Simulation summary

crystal  symmetry  system  theory  remark  result  measured
Mg₂HgSe₃  #36  -  G0W0 with spin-orbit coupling  -  theoretical E_gap 2.8 eV  -
LaTaO₄ (lanthanum orthotantalate)  #15  -  r2SCAN  -  mean atomic volume 14 Å³/atom  LaTaO4 (Cmc21): volume = 13.72 Å³/atom (diffraction)
Ag₂HgGeSe₂S₂ (230) surface  #7  -  r2SCAN  perhaps lowered by a distortion  surface energy γ 0.2 J m⁻²  -
Sb₃Se₂ (01-12) surface  #166  -  r²SCAN+rVV10  -  surface energy γ 0.2 J m⁻²  -
rhombohedral diantimony triselenide  #166  -  r²SCAN+rVV10  -  shear modulus 22 GPa; tensile modulus 55 GPa  -
HoClF₂  #136  -  r²SCAN+rVV10  -  ρ 4.84 g/cm³; decomposition energy (negative if stable) 94 meV atom⁻¹  -
Y₃RuCu₂ (001) surface  #123  -  r2SCAN  -  OH adsorption energy (r2SCAN) -2.08 eV; E_ad of Cl using r²SCAN -2.90 eV; E_ads(Cl) − E_ads(OH) (r²SCAN) -0.821 eV  -
MgZr₈ (061) surface  #63  -  r2SCAN  -  WF 3.8 eV  -
aragonite (calcium carbonate)  -  -  a search for surface states (r²SCAN)  may differ on a face or cut of like energy  theoretical extension of empty surface states into the gap from the conduction band edge 0.03 eV; theoretical extension of filled surface states into the gap from the valence band edge 0.22 eV; theoretical part of the energy gap E_g taken up by surface states 0.25 eV  -
Zr3WN6  Ia-3  (332) surface  r2SCAN  -  surface energy γ 1.3 J m⁻²  -
Sc₅Ga₂O₂  #74  -  r2SCAN  with most of the surface rearranged  elongation of the equilibrium crystal habit 1.04; ECS flatness 1.003; Wulff area fraction of the main facet family 27 %; Wulff-averaged surface energy 1.17 J m⁻²; formation energy of a 5-nanometer particle -1.565 eV per atom; particle sphericity from the Wulff construction 0.95  -
BaAs₂P  #12  carriers: holes  HSE06  -  HSE06 hole effective mass along the lightest direction 0.28 mₑ; largest principal hole effective mass (HSE06) 3.02 mₑ; assured valence-band density of states effective mass at the HSE06 level 1.05 mₑ; hole Fermi surface complexity factor (HSE06) 2.6; assured hole Fermi surface complexity factor (HSE06) 2.6; min[E_VB1(k) − E_VB2(k)] for the top two valence bands near the VBM (HSE06) 0.62 eV  -